First-principles data

Zn4S2SeTe (space group Pmm2), -3% biaxial strain in the (010) plane
functional: HSE06@PBE
theoretical energy gap: 2.00 eV

Cs2PtCl4 (space group P4/mmm)
functional: PBEsol
theoretical energy gap: 2.09 eV

HfCoSi2 (space group Pmmm), on the lattice of HfTiSi2
functional: PBEsol
theoretical energy gap: 0.00 eV

Sc2S3 (space group C2/m), +0.5% uniaxial strain along [010]
functional: PBEsol
theoretical energy gap: 0.88 eV
measured: unstrained Sc2S3 (Fddd): band gap = 2.78 eV

BaTiO3 (space group Amm2), -3% biaxial strain in the (001) plane, other dimensions held
functional: GW (G0W0@PBE)
theoretical energy gap: 3.80 eV
measured: unstrained BaTiO3 (perovskite, P4mm): band gap = 3.3 eV (approximate)

KBaZrNbO6 (space group F-43m), -0.8% biaxial strain in the (001) plane
functional: HSE06@PBE
theoretical energy gap: 4.23 eV

Sn3S5Se (space group P3m1)
functional: GW (G0W0@PBE)
theoretical energy gap: 1.46 eV

Sr2PbZrO6 (space group Fm-3m), at 7.5 GPa
functional: HSE06@PBE
theoretical energy gap: 4.81 eV

CdSeMoO6, freestanding sheet, +1.5% biaxial strain in its plane
functional: HSE06@PBE
theoretical energy gap: 5.01 eV

MnCuGa2 (space group P4/mmm)
functional: PBE
theoretical energy gap: 0.00 eV

Mg2HfZrO6 (space group P4/mmm)
functional: PBEsol
theoretical energy gap: 0.72 eV

Sr2ZrSnO6 (space group Fm-3m)
functional: B3LYP
theoretical energy gap: 6.33 eV

HfGeSi2O8 (space group Imm2), +1% biaxial strain in the (001) plane
functional: HSE06@PBE
theoretical energy gap: 4.51 eV

Si2CO6 (space group C2), +1.2% uniaxial strain along [010]
functional: GW (G0W0@PBE)
theoretical energy gap: 9.35 eV

TlSbO3 (space group R-3), on the lattice of BiSbO3
functional: MS2
theoretical energy gap: 0.69 eV

CuSnO2 (space group P4mm), -1.2% biaxial strain in the (001) plane
functional: rev-vdW-DF2
theoretical energy gap: 0.00 eV

Ti3NiSi4 (space group Pm), -1% biaxial strain in the (001) plane
functional: PBE
theoretical energy gap: 0.00 eV

Al2AsSb (space group Cm), Cm order with 61% unlike pairs
functional: HSEsol
theoretical energy gap: 1.57 eV

SrHfO3 (space group Imma)
functional: HSE06@PBE
theoretical energy gap: 5.85 eV
measured: SrHfO3 (cubic perovskite, Pm-3m): band gap = 6.1 eV

cubic LaAlO3 (space group Pm-3m), +3% uniaxial strain along [110]
functional: PBE0@PBE
theoretical energy gap: 5.53 eV
measured: unstrained LaAlO3 (amorphous): band gap = 5.6 eV

NbPI (space group P-6m2), at 1 GPa
functional: optB88-vdW
theoretical energy gap: 0.00 eV

MoSSe (space group P-6m2), +4.5% shear strain between [1-100] and [0001]
functional: WC
theoretical energy gap: 0.65 eV
measured: MoSSe (Janus 1H monolayer, P3m1): optical gap = 1.75 eV (monolayer, 77 K, photoluminescence)

GaTaCGe (space group P3m1)
functional: PBEsol
theoretical energy gap: 0.00 eV

B2 MgTl (space group Pm-3m), -0.75% biaxial strain in the (001) plane
functional: AM05+SOC
theoretical energy gap: 0.00 eV
measured: unstrained MgTl (Pm-3m): band gap = 0 eV (a metal, no gap)